DFT results

crystal & space group & system & measured & functional & remark & result \\
\hline
NiErSi$_{3}$ & Cmmm & - & volume 16.12 Å³/atom (295 K, diffraction) & PBE & - & V/N 16.1 Å^3/atom \\
NbTi2ReS8 & P3m1 & on the lattice of NbW2ReS8 & - & LDA & doubtful & max. atomic spin moment m$_{s}$ 0.001 μ_B \\
MoTeSe & R3m & +2% biaxial strain in the (0001) plane & - & r²SCAN+rVV10 & - & strain energy E$_{s}$ 10.02 meV/atom; average in-plane stress (σ$_{xx}$ + σ$_{yy}$)/2 (tensile > 0) 3.421 GPa \\
SnGeCO & P3m1 & - & - & r2SCAN & - & V/N 15.4 Å^3/atom \\
cubic SrTiO3 & Pm-3m & -3.6% biaxial strain in the (110) plane, other dimensions held & unstrained SrTiO3 (cubic perovskite, Pm-3m): smallest direct gap 3.75 eV & revPBE & - & calculated E$_{g}$^dir 2.116 eV \\
Bi4S3Te3 & Cm & +0.8% biaxial strain in the (100) plane & - & PBE+D3(BJ) & - & electron effective mass m* 0.27 m₀ \\
ZrS$_{2}$ & P$\bar{3}$m1 & - & density 3.82 g/cm³ (hexagonal, 298 K), a = 3.68, c = 5.85 Å (CdI2 type) & PBE+D3(BJ) & - & mass density 3.947 g/cm³; mean distance to the closest neighbouring atom 2.557 Å; a-axis lattice constant 3.634 Å; c-axis lattice parameter 5.717 Å; ⟨d$_{NN}$⟩ (S site, 3-fold coordination) 2.557 Å \\
LiZnC12 & P6/mmm & - & - & PBEsol & - & electronic DOS in a window of about ±0.4 eV centered on the Fermi energy 0.133 states/eV per atom; G$_{VRH}$ 71.57 GPa; VRH Young's modulus 172.1 GPa; stiffness matrix element C11 683.4 GPa; stiffness matrix element C12 118.9 GPa; stiffness matrix element C13 -0.74 GPa \\
Fe2Ni4GeSi & P4/mmm & +2% biaxial strain in the (001) plane & - & r2SCAN & - & electronic DOS in a window of about ±0.2 eV centered on the Fermi energy 0.667 states/eV per atom; spin polarisation near the Fermi level -42.75 %; max. atomic spin moment m$_{s}$ 2.836 μ_B \\
CsCl-type RuSi & - & - & - & PBE & - & K$_{0}$ 253 GPa \\
Ni$_{3}$Co$_{2}$Si$_{10}$ & Immm & - & - & r2SCAN & - & V/N 12.7 Å^3/atom \\
GaIn$_{3}$S$_{4}$ & I$\bar{4}$2m & - & - & PET-MAD-S 1.6 (machine-learned potential) & without LO-TO splitting & highest Γ-point phonon frequency 357 1/cm \\
Al$_{3}$GaN$_{4}$ & Cm & Cm order & - & r²SCAN+rVV10 & doubtful: it includes the strain energy of another functional's geometry & total energy with respect to the Pm configuration with 38% unlike-atom pairs 0.753 meV/atom \\
Cu4In3AlO8 & P2/m & +1% uniaxial strain along [001] & - & LDA & doubtful & hole conductivity effective mass (directional harmonic mean) 1.408 m₀ \\
HfO$_{2}$ & P4$_{2}$/nmc & -1.6% uniaxial strain along [100] & unstrained HfO2 (phase not stated): band gap 5.9 eV & r2SCAN & - & calculated band gap E$_{g}$ 5.21 eV \\
ReMnCa$_{3}$Se$_{7}$ & I4mm & - & - & PBE & doubtful: it includes the strain energy of another functional's geometry & formation enthalpy -0.83 eV/atom \\